{"formula": "TiSnO4", "sg": "I41md", "xc": "HSE06 hybrid DFT", "complexity factor of the electrons in HSE06": 1.1, "electron mass in HSE06, in the lightest direction [mₑ]": 0.63, "electron mass in HSE06, in the heaviest direction [mₑ]": 1.48, "least vertical distance from the electrons' band to the next, near its edge, in HSE06 [eV]": 0.52, "assured complexity factor of the electrons in HSE06": 1.1, "assured density-of-states mass of the electrons in HSE06 [mₑ]": 1.07}
{"formula": "Sc3InS6", "sg": "R3", "xc": "the study of doping limits (r²SCAN, against HSE06's band edges)", "n-type doping limit below the conduction-band bottom [eV]": 0.10, "p-type doping limit above the valence-band top [eV]": 0.70, "lower doping limit [eV]": 0.10}
{"formula": "(101) NiY5S4 surface", "sg": "C2/m", "xc": "r2SCAN meta-GGA", "remark": "on (101), with the saddle 0.24 eV below the gas", "barrier to splitting gaseous NH3 in r2SCAN [eV]": 0.00}
{"formula": "Cu3PS4", "sg": "Pmn21", "xc": "HSE06 hybrid DFT", "volume [Å³/atom]": 17.6, "measured": "volume = 17.52 Å³/atom (diffraction)"}
{"formula": "TiPdTe2", "sg": "P21/c", "xc": "r²SCAN+rVV10", "energy of formation [eV/atom]": -0.68}
{"formula": "(10-12) SnGaSr surface", "sg": "P63/mmc", "xc": "DFT (PBEsol)", "surface energy [J/m2]": 0.83}
{"formula": "CaAs2O6", "sg": "P-31m", "xc": "a hybrid's calculation of manganese's light (HSE06 ΔSCF on r²SCAN+U's structure, scaled to measurement)", "energy of Mn²⁺'s emission [eV]": 2.428}
{"formula": "Mg3SrSiN4", "sg": "I41/a", "xc": "r2SCAN meta-GGA", "net moment [μB/atom]": 0.00}